DFT results

formula  symmetry  functional  bulk modulus [GPa]  measured
NiPb15S48  No. 1  r²SCAN+rVV10  19  -
thallium pyrovanadate  No. 164  r²SCAN+rVV10  42  -
N32TcZr31  No. 221  PBEsol  272  -
HgSe2Y3  No. 164  r²SCAN+rVV10  77  -
Fe5Ga6Rh  No. 65  r2SCAN  146  -
LiInGeO4  Pnma  r2SCAN  104  -
BaGaGePt4  No. 65  r²SCAN+rVV10  155  -
Pd2SbSn  No. 187  r²SCAN+rVV10  125  -
B15Ni8O32Sc  No. 1  r²SCAN+U  197  -
Ca16IrO32Si7  No. 8  r2SCAN  96  -
Lu7O32RuY8  No. 8  r2SCAN  165  -
triazidoheptazine  No. 176  r²SCAN+rVV10  15  -
AlB2O6Sc  No. 148  r2SCAN  200  -
L12 lanthanum tristannide  -  r2SCAN  59  bulk modulus 51.5 GPa (295 K, from elastic constants of the neutron phonon dispersion)
Ca2O3Sr  No. 164  r2SCAN  107  -
InLa4Mg3  No. 166  r2SCAN  37  -
CoFeMnNi  No. 216  r2SCAN  170  -
Bi2LiNi  No. 164  r2SCAN  43  -
2H-tungsten disulfide  No. 194  r²SCAN+D4  58  bulk modulus 61 GPa
Ca4PtZn3  No. 25  r2SCAN  40  -
CaMo16O44  No. 148  r2SCAN  43  -
Ge2Ta3  No. 127  PBEsol  207  -
Fe2GdSi2  No. 139  r2SCAN  126  -
Cu3La3Ni2  No. 63  r2SCAN  67  -